First-principles data

PBEsol run on monoclinic Zn2LiNaI6 (space group No. 8) finished: softest optical mode frequency at q = 0 (negative if unstable) = 19.05 cm^-1, mean high-frequency relative permittivity = 4.326, directionally averaged long-wavelength refractive index = 2.080
PBEsol run on orthorhombic AuRhPt2Ba2B4 (space group No. 21) finished: atomic volume = 17 A^3/atom
PBEsol run on tetragonal Sn2Hf2SeS (space group No. 99) finished: softest optical mode frequency at q = 0 (negative if unstable) = 62.44 cm^-1
HSE06 run on CdSnF6 (space group P312), on the lattice of MgSnF6 finished: calculated band gap Eg = 6.1 eV
r2SCAN run on orthorhombic Mo2Ta (space group No. 63) finished: atomic volume = 16 A^3/atom
HSE06 run on orthorhombic Pt2Nb (space group No. 71), +0.8% biaxial strain in the (001) plane finished: atomic volume = 16 A^3/atom; vs experimental value: unstrained Pt2Nb (Immm): volume = 15.60 Å³/atom (diffraction)
rev-vdW-DF2 run on cubic AlIr2Si (space group No. 225) finished: atomic volume = 14 A^3/atom
r2SCAN run on Ag2InScSe3S (space group P1) (remark: doubtful) finished: mh* (harmonic average over directions) = 0.818 m₀
MACE-MPA-0 (machine-learned potential) run on PdIn (space group Pm-3m), +2.25% uniaxial strain along [111] finished: atomic volume = 18 A^3/atom
HSE06 run on orthorhombic Ga12Ru3Fe (space group No. 38), +3.6% biaxial strain in the (001) plane finished: calculated lowest direct bandgap = 0.990 eV, E_strained − E_unstrained = 31.24 meV/atom, half-trace of the in-plane stress tensor (compression negative) = 7.707 GPa
r2SCAN run on cubic CoIrZrMg (space group No. 216), +3% biaxial strain in the (110) plane, other dimensions held finished: electronic DOS in a window of about ±0.2 eV centered on the Fermi energy = 0.300 states/eV per atom, avg. Fermi velocity vF = 3.143 10⁵ m/s, E_strained − E_unstrained = 31.51 meV/atom, half-trace of the in-plane stress tensor (compression negative) = 10.02 GPa
HSE06 run on rhombohedral W2Ti3 (space group No. 166) finished: calculated band gap Eg = 0.0 eV
r2SCAN run on monoclinic Ga2InAlN2As2 (space group No. 6), +4.5% biaxial strain in the (001) plane finished: cell length a = 6.178 Å, cell parameter along the b axis = 3.831 Å, cell length c = 6.192 Å, volumetric mass density = 5.203 g/cm3, avg. NN distance rNN = 2.155 Å, minimum first-shell distance around Ga = 1.981 Å
rSCAN run on cubic CoNbSi (space group No. 216), +4.5% uniaxial strain along [111], other dimensions held finished: E_strained − E_unstrained = 29.53 meV/atom, uniaxial tensile stress (negative in compression) = 14.12 GPa
r²SCAN+D3(BJ) run on tetragonal AuBa4LiC2O10 (space group No. 121) finished: mean high-frequency relative permittivity = 3.519, directionally averaged long-wavelength refractive index = 1.876, birefringence Δn (ne − no) = -0.049
HSE06+D3(BJ) run on HfZr3Se6Te2 (space group P3m1) finished: formation energy per atom = -1.4 eV atom⁻¹
N12 run on VNi6Bi (space group P4/mmm), -3% biaxial strain in the (001) plane, other dimensions held finished: E_strained − E_unstrained = 30.13 meV/atom, half-trace of the in-plane stress tensor (compression negative) = -14.21 GPa
r2SCAN run on trigonal SnCdPb4Te6 (space group No. 164) finished: atomic volume = 33 A^3/atom
HSE06 run on trigonal AlGa5N4P2 (space group No. 156) finished: atomic volume = 14 A^3/atom
PBEsol+SOC run on cubic ZnAuHfMg (space group No. 216) finished: softest optical mode frequency at q = 0 (negative if unstable) = 99.01 cm^-1
HSE06 run on tetragonal MgSrO2 (space group No. 129), on the lattice of BaMgO2 finished: calculated band gap Eg = 4.1 eV
rev-vdW-DF2 run on monoclinic Cd4Br3Cl5 (space group No. 6) (remark: doubtful: it includes the strain energy of another functional's geometry) finished: ΔH_mix relative to CdBr2 (R-3m) and CdCl2 (R-3m) = 2.954 meV/atom
HISS run on Ca3Mg (space group Pm-3m) finished: electronic DOS in a window of about ±0.2 eV centered on the Fermi energy = 0.799 states/eV per atom, avg. Fermi velocity vF = 5.111 10⁵ m/s
PBE0 run on monoclinic AlGaInP3 (space group No. 9) finished: calculated band gap Eg = 3.0 eV